Simulation summary

crystal & symmetry & case & method & remark & result & measured \\
\hline
TaWC2 & R-3m & - & LAK & - & N(E) within ~0.2 eV of E$_F$ 0.353 states/eV per atom; mean Fermi speed 7.923 10⁵ m/s & - \\
dicopper selenide & Pn$\bar{3}$m, No. 224 & - & PBE & - & electron band mass 0.35 mₑ & - \\
VO2(B) & C2/m & - & AM05 & - & N(E) within ~0.4 eV of E$_F$ 0.434 states/eV per atom; spin polarization near E$_F$ 85.58 %; highest spin moment of any atom 0.779 μB & - \\
Pb2 S1 Se1 & R$\bar{3}$m, No. 166 & +2% biaxial strain parallel to (11$\bar{2}$0) & PET-OMAD-S (machine-learned potential) & - & elastic strain energy 5.607 meV/atom; mean in-plane stress (negative in compression) 1.596 GPa & - \\
Cd2 S1 Te1 & P$\bar{4}$m2, No. 115 & +1.5% biaxial strain parallel to (110) & r2SCAN & - & elastic strain energy 1.737 meV/atom; mean in-plane stress (negative in compression) 0.618 GPa & - \\
Al2Nb & P6/mmm & - & PBEsol & - & formation energy -0.23 eV atom⁻¹ & - \\
Y5InN6 & P2/m & - & PBEsol & without LO-TO splitting & highest Γ-point phonon frequency 565 cm-1 & - \\
Cd4 Se3 Te1 & P$\bar{4}$3m, No. 215 & - & rSCAN & - & calculated electronic band gap 0.94 eV & - \\
Mo2 S1 Se3 & P$\bar{3}$m1, No. 164 & P$\bar{3}$m1 ordered phase, 5% dissimilar pairs & GFN1-xTB (tight binding) & doubtful: it relaxed to a cell whose proportions differ from the given one's by over 8% & average volume per atom 19.7 Å3/atom & - \\
CaF2 & Fm-3m & +2% uniaxial strain along [001] & PBEsol & without LO-TO splitting & highest Γ-point phonon frequency 322 cm-1 & unstrained CaF2 (fluorite, Fm-3m): highest zone-centre phonon 320 cm⁻¹ (Raman spectroscopy) \\
O6 Si2 Sn1 & C222, No. 21 & ε_[010] = -2.4%, uniaxial & HSE06@PBE & - & calculated min. direct gap 5.166 eV & - \\
TaNb2C3 & P-3m1 & +0.8% biaxial strain in the (0001) plane & PBE & - & strain along the (0001) plane normal -0.554 % & - \\
Hf3 O8 Si1 & P2/m, No. 10 & under an applied pressure of 10 GPa & PBE0@PBE & - & calculated min. direct gap 5.755 eV & - \\
manganese metatitanate & R3c, No. 161 & +1.5% biaxial strain parallel to (0001) & PBE & - & magnetic moment 0.00 μ_B/atom & - \\
InAl2As2Sb & Imm2 & - & LAK & - & calculated min. direct gap 1.186 eV & - \\
r-boron nitride & R3m, No. 160 & - & r2SCAN+rVV10 & - & calculated electronic band gap 4.61 eV & optical gap 5.95 eV (3-layer polytype, 8 K, micro-photoluminescence) \\
Al1 As1 Ga1 P1 & Pmm2, No. 25 & -2.4% uniaxial deformation along [010], cell otherwise fixed & PBE0@PBE & - & calculated electronic band gap 2.32 eV & - \\
Ga3AlAs4 & Pmm2 & - & PBE & - & average volume per atom 23.9 Å3/atom & - \\
Ni3 Pd1 Si4 & Pm, No. 6 & +0.75% biaxial strain parallel to (001) & WC & - & N(E) within ~0.2 eV of E$_F$ 0.257 states/eV per atom & - \\
HfSnSi2O8 & I-4m2 & - & PBEsol & - & directionally averaged hole effective mass (harmonic mean) 2.173 mₑ & - \\
Bi1 K1 O6 Zr2 & Amm2, No. 38 & - & PBEsol & - & density 6.099 g/cm³; mean nearest-neighbor separation 2.137 Å; lattice constant a 8.298 Å; unit-cell parameter b 5.800 Å; lattice constant c 5.957 Å; Zr-site bond length averaged over the 6 nearest neighbours 2.098 Å & - \\
As2 Ga3 P1 & P3m1, No. 156 & - & MACE-MPA-0 (machine-learned potential) & - & G$_H$ 38.24 GPa; VRH Young's modulus 97.37 GPa; single-crystal elastic constant C11 128.9 GPa; single-crystal elastic constant C12 46.47 GPa; single-crystal elastic constant C13 38.76 GPa; single-crystal elastic constant C33 137.4 GPa & - \\
Ge1 O8 Si3 & C2, No. 5 & - & PBE & - & G$_H$ 33.92 GPa; VRH Young's modulus 61.34 GPa; isotropic Poisson ratio (VRH) -0.096; isotropic aggregate V$_P$ 4.924 km s⁻¹; polycrystalline transverse sound velocity 3.631 km s⁻¹ & - \\
Cs1 Cu4 Se3 & P4/mmm, No. 123 & - & RPBE & doubtful: it includes the strain energy of another functional's geometry & formation energy -0.21 eV atom⁻¹ & - \\